Simulation summary

Crystal & Symmetry & Functional & E$_f$ [eV per atom] & experiment \\
\hline
Ba$_3$Sb & I4/mmm, No. 139 & DFT (r2SCAN) & -0.80 & - \\
NiMn$_2$TcO$_6$ & P2$_1$/c, No. 14 & r²SCAN+U & -1.68 & - \\
NpPt$_{15}$Al$_4$ & P4/m, No. 83 & DFT (r2SCAN) & -0.73 & - \\
Li$_3$BiF$_6$ & P6$_3$/m, No. 176 & HSEsol & -2.78 & - \\
Fe4NdLa3O12 & Pm, No. 6 & r²SCAN+U & -2.84 & - \\
LiMgNiF$_6$ & Cmm2, No. 35 & r²SCAN+U & -2.81 & - \\
Ta$_2$AlB$_6$ & P6/mmm, No. 191 & DFT (PBE) & -0.42 & - \\
CdRu$_2$O$_6$ & P4$_2$/mnm, No. 136 & DFT (r2SCAN) & -1.08 & - \\
bcc As & - & DFT (PBE) & 0.45 & As (yellow): formation enthalpy 14.6 kJ/mol (relative to gray arsenic) \\
KCo2F6 & P312 & r²SCAN+U & -2.44 & - \\
Ag2RuSbO6 & R-3 & DFT (r2SCAN) & -0.97 & - \\
Be3H4F2 & P1 & DFT (r2SCAN) & -1.17 & - \\
TiCl$_3$ & Fddd, No. 70 & r²SCAN+U+rVV10 & -1.90 & TiCl3 (phase not stated): formation enthalpy -714.2 kJ/mol (298 K) \\
LiClO$_4$·H$_2$O & P1, No. 1 & r²SCAN+rVV10 & -0.80 & LiClO4(H2O)1 (phase not stated): formation enthalpy -166.6 kcal/mol (298 K) \\
La2Zn6Ge3 & P-62m & DFT (PBE) & -0.46 & - \\
Pb$_2$Au$_3$I$_{13}$ & R$\bar{3}$, No. 148 & DFT (PBE) & -0.27 & - \\
hexagonal Li$_2$O$_2$ & P6$_3$/mmc, No. 194 & r²SCAN+U & -1.60 & formation enthalpy -151.2 kcal/mol (298 K) \\
LiCa$_2$LuO$_4$ & Fmm2, No. 42 & DFT (r2SCAN) & -3.17 & - \\
TiMn2 & P63/mmc & DFT (r2SCAN) & -0.13 & formation enthalpy -86.75 kJ/mol (298 K, drop calorimetry) \\
LaFeAs$_2$ & P2$_1$/m, No. 11 & DFT (r2SCAN) & -0.93 & - \\
CsCdBr$_3$ & P6$_3$/mmc, No. 194 & DFT (PBE) & -1.29 & formation enthalpy -743 kJ/mol (powder, 298.1 K, solution calorimetry) \\
Sr$_2$FeTiO$_6$ & Fm$\bar{3}$m, No. 225 & r²SCAN+U & -2.81 & - \\
Mn$_2$VSbO$_6$ & R$\bar{3}$, No. 148 & r²SCAN+U & -1.96 & - \\
Li$_{11}$Co$_2$N$_7$ & P1, No. 1 & DFT (r2SCAN) & -0.38 & - \\